First-principles data

We ran HSE12s on SnHf2N MAX phase and found that its mean atomic volume is 16.6 Å^3/atom. We ran r2SCAN on tetragonal Ta2SrO6 (P4/mmm) and found that its mean atomic volume is 13.7 Å^3/atom. In experiments on Ta2SrO6 (Pnma), the volume is 13.12 Å³/atom (diffraction). We ran SCAN on double perovskite ScBa2SbO6 (+1.5% equibiaxial strain in (001)) and found that its mean atomic volume is 14.1 Å^3/atom. We ran GFN1-xTB (tight binding) on orthorhombic NbTi3CN3 (Pmm2) and found that its mean atomic volume is 8.8 Å^3/atom. We ran PBEsol on RbAuH3 (I4/mmm) and found that its mean atomic volume is 15.1 Å^3/atom. We ran PBEsol on tetragonal Bi2Pb3Ca2O2 (P-4m2) and found that its mean atomic volume is 25.6 Å^3/atom. When TaNbGe (I4mm) is calculated with r²SCAN+SOC, the mean atomic volume is 17.0 Å^3/atom. We ran PBEsol on Ca6InGaO2 (Fm-3m) and found that its mean atomic volume is 21.8 Å^3/atom.